DFT results

Q: What does r2SCAN-L give for MgZrCd (P4/nmm, No. 129)?
A: The calculated E_gap is 0.00 eV.

Q: What does PBEsol+DMFT give for HgMn3SeTe3 (P3m1, No. 156) (remark: not the ground state)?
A: The largest local d moment surviving at long times in the paramagnet is 4.848 μ_B and the highest instantaneous on-site magnetic moment of the d electrons is 4.864 μ_B.

Task: estimate the r2SCANh result for CsNaCdSe2 (I-4m2, No. 119).
Answer: calculated minimum vertical band gap 2.341 eV

Task: estimate the DFT-HSE06 result for K2SrMgP2 (P-4m2).
Answer: calculated minimum vertical band gap 2.079 eV

Task: estimate the HISS result for RbLiZnS2 (C2/c, No. 15) (+4.5% biaxial strain in the (100) plane, other dimensions held).
Answer: calculated E_gap 3.85 eV

Task: estimate the DFT-PBEsol result for K2Te (potassium telluride) (P4/nmm, No. 129).
Answer: lowest ω_opt(Γ) (< 0 if imaginary) 43.60 cm-1

Q: What does DFT-PBEsol give for Na3AgAu2C6 (C2/m, No. 12)?
A: The hole effective mass mh* harmonically averaged over directions is 0.828 m0, the G_VRH is 23.62 GPa, the E_Hill is 60.82 GPa, the maximum phonon frequency at Γ (simulation cell) is 1992 cm-1, the enthalpy of mixing ΔH_mix from the P4/mmm end members NaAgC2 and NaAuC2 is -1.705 meV per atom and the νH is 0.287.

Q: What does DFT-PBEsol give for delafossite silver aluminum oxide (R-3m, No. 166) (+2.4% biaxial strain in the (10-10) plane)?
A: The cell volume per atom is 11.4 Å³/atom.
As measured, unstrained AgAlO2 (P63/mmc) has a volume of 11.09 Å³/atom (diffraction).

Task: estimate the DFT-PBEsol result for ZnY3N (Pm-3m, No. 221) (on the lattice of MgY3N).
Answer: average DOS within approximately ±0.2 eV of the Fermi level 0.949 states/eV per atom, intraband plasma frequency ωp (isotropic average) 2.237 eV and product of resistivity and electron mean free path, averaged over directions 26.75 10⁻¹⁶ Ω m²

Q: What does DFT (LDA) give for rock-salt BaO (Fm-3m)?
A: The bulk modulus B is 86 GPa.
Experiment gives it a bulk modulus of 72 GPa (rock salt, 280 K, adiabatic, Hill average of single-crystal constants, ultrasonic pulse).

Q: What does DFT-HSE06 give for Ba3Ti2S7 (I4/mmm, No. 139) (at 1 GPa) (remark: doubtful)?
A: The calculated E_gap is 0.60 eV.

Task: estimate the DFT-r2SCAN result for AlBP2 (P-4m2, No. 115) (-1% uniaxial strain along [110]).
Answer: cell length a 3.476 Å, lattice parameter c 5.221 Å, ρ 2.626 g cm⁻³, nearest-neighbor distance averaged over all atoms 2.116 Å, distance from aluminum to the closest atom in its first coordination shell 2.308 Å and longest Al–X distance (X = first-shell neighbor) 2.308 Å